Calculated properties

yttrium nickel germanide YNi2Ge3 (I4/mmm, No. 139); DFT (r2SCAN); volume per atom: 16.3 Å^3/atom
AsMn2P (Pmma, No. 51); DFT (r2SCAN); volume per atom: 16.1 Å^3/atom
NiSbTe (Pmn2_1, No. 31); DFT (r2SCAN); volume per atom: 22.0 Å^3/atom
intermetallic In5Ga4 (C2/m, No. 12); DFT (r2SCAN); volume per atom: 23.3 Å^3/atom
Cs2La2STe3 (P3m1, No. 156); r2SCAN+rVV10; volume per atom: 39.8 Å^3/atom
Pd3Au3Al2 (P-62m); DFT (r2SCAN); volume per atom: 15.7 Å^3/atom
intermetallic Zr6PdGa (Pm-3, No. 200); DFT (r2SCAN); volume per atom: 20.5 Å^3/atom
Li4O6PtSi (C2, No. 5); DFT (r2SCAN); volume per atom: 8.4 Å^3/atom
Ca2PdGa10 (I4/mmm); DFT (r2SCAN); volume per atom: 19.2 Å^3/atom
Bi3S2Te2 (C2/m, No. 12); r2SCAN+rVV10; volume per atom: 32.1 Å^3/atom
Cl3IrO (P4_2/mnm, No. 136); r2SCAN+rVV10; volume per atom: 20.1 Å^3/atom
LaZn2Al2 (I4/mmm); DFT (r2SCAN); volume per atom: 20.1 Å^3/atom; vs measured: volume = 20.29 Å³/atom (diffraction)
yttrium diselenide (P4/nmm, No. 129); DFT (r2SCAN); volume per atom: 22.9 Å^3/atom
potassium sodium lead fluoride KNaPb2F6 (P2_1/c, No. 14); DFT (r2SCAN); volume per atom: 17.4 Å^3/atom
BaIrIn6 (P4/mmm); DFT (r2SCAN); volume per atom: 26.2 Å^3/atom
Ba2CuS5Te (Cmc2_1, No. 36); r2SCAN+rVV10; volume per atom: 25.2 Å^3/atom
potassium gold selenide K3AuSe13 (P2/c, No. 13); r2SCAN+rVV10; volume per atom: 28.7 Å^3/atom; vs measured: volume = 29.25 Å³/atom (diffraction)
strontium calcium zinc nitride SrCa2ZnN (P4/mmm, No. 123); r2SCAN+rVV10; volume per atom: 24.7 Å^3/atom
thorium diarsenide (Pnma, No. 62); DFT (r2SCAN); volume per atom: 24.3 Å^3/atom; vs measured: ThAs2 (P4/nmm): volume = 23.86 Å³/atom (diffraction)
cesium copper iridium bromide CsCuIrBr6 (C2, No. 5); r2SCAN+rVV10; volume per atom: 33.4 Å^3/atom
intermetallic YAg3 (Pmmn, No. 59); DFT (r2SCAN); volume per atom: 20.1 Å^3/atom
BaP3 (C2/m); DFT (r2SCAN); volume per atom: 24.7 Å^3/atom
AsOsSe (P2_1/c, No. 14); DFT (r2SCAN); volume per atom: 17.8 Å^3/atom
intermetallic Ta2Nb2Ru (I4/mmm, No. 139); DFT (r2SCAN); volume per atom: 17.0 Å^3/atom